rVV10 predicts that Sn2TiS3Se3 (P3m1) has a lowest ω_opt(Γ) (< 0 if imaginary) of 20.26 cm-1.

PBE0 gives Y2ScInN4 (Cmmm, #65) a computed min. direct gap of 2.601 eV.

hybrid DFT (HSE06) gives ZrTiV2Si2 (P4mm, #99) (remark: without LO-TO splitting) a highest optical phonon frequency at Γ of 413 cm-1.

hybrid DFT (HSE06) gives Al7As2Sb5 (R3m, #160) (+2% [11-20] uniaxial strain, lateral dimensions fixed) (remark: without LO-TO splitting) a highest optical phonon frequency at Γ of 364 cm-1.

DFT (r2SCAN) predicts that YSc2GaN (P4/mmm, #123) has a heat of formation of -1.2 eV atom⁻¹.

DFT-PBEsol predicts that Hf2Si (I4/mcm, #140) has a DOS within ~0.2 eV of EF of 0.416 states/eV per atom.

DFT (r2SCAN) gives Sn3Si2C (Cm, #8) a volume per atom of 23 Å³ per atom.

HISS gives Y3AlN (Pm-3m) a computed band gap Eg of 0.0 eV.

hybrid DFT (HSE06) gives Mg2Pt4Zn2B (I4/mmm, #139) (remark: doubtful: it includes the strain energy of another functional's geometry) a heat of formation of -0.7 eV atom⁻¹.

DFT (r2SCAN) predicts that Ga2NP (P3m1, #156) has a lowest ω_opt(Γ) (< 0 if imaginary) of 70.14 cm-1.

OFR2 predicts that Hf3SiC (Pm-3m) has a volume per atom of 17 Å³ per atom.

revTPSS gives TiNbWAl (P4mm, #99) (P = 2.5 GPa) a volume per atom of 16 Å³ per atom.

hybrid DFT (HSE06) predicts that MgNbCu4 (F-43m, #216) has a lowest ω_opt(Γ) (< 0 if imaginary) of 87.06 cm-1.

DFT (LDA) gives C2HgN2 (I-42d) (at 0.5 GPa) a volume per atom of 18 Å³ per atom. Experimentally, C2HgN2 (I-42d) at ambient pressure has a volume of 20.90 Å³/atom (diffraction).

DFT (r2SCAN) gives RbKCa2P2 (P4mm, #99) (remark: without LO-TO splitting) a highest optical phonon frequency at Γ of 253 cm-1.

DFT-PBEsol gives Mg3Cd3Se2Te4 (P3m1) (-0.5% biaxial strain in the (0001) plane) a lowest ω_opt(Γ) (< 0 if imaginary) of 19.92 cm-1.

PET-OMat-S (machine-learned potential) gives Sr2CaO3 (P-3m1) a B0 of 89 GPa.

DFT (r2SCAN) predicts that PbSnSe2 (P4/mmm, #123) (biaxial ε∥ = +0.8%, (001) plane) has a computed band gap Eg of 0.0 eV.

DFT-PBEsol gives La2OCl (R-3m) an elastic constant C13 of 71.60 GPa, an elastic constant C33 of 107.9 GPa, an elastic constant C44 of 71.74 GPa, an unscreened plasma energy averaged over polarisation directions of 5.099 eV, an ωp (basal plane) of 5.170 eV and a Drude plasma frequency for light polarized along c of 4.955 eV.

HISS predicts that Nb4Mn (I4/m, #87) has a DOS within ~0.2 eV of EF of 0.734 states/eV per atom.

hybrid DFT (HSE06) gives CoCu7 (Fmmm, #69) a DOS within ~0.4 eV of EF of 0.249 states/eV per atom and a max. atomic spin moment ms of 2.030 μ_B.

QSGW gives Ge2Si (P3m1, #156) (biaxial ε∥ = -0.75%, (0001) plane) a computed min. direct gap of 1.767 eV.

GFN1-xTB (tight binding) predicts that Al5P2As3 (I-4m2, #119) has a volume per atom of 22 Å³ per atom.

DFT (r2SCAN) predicts that Cs3FCl2 (P-3m1, #164) has a lowest ω_opt(Γ) (< 0 if imaginary) of 42.26 cm-1.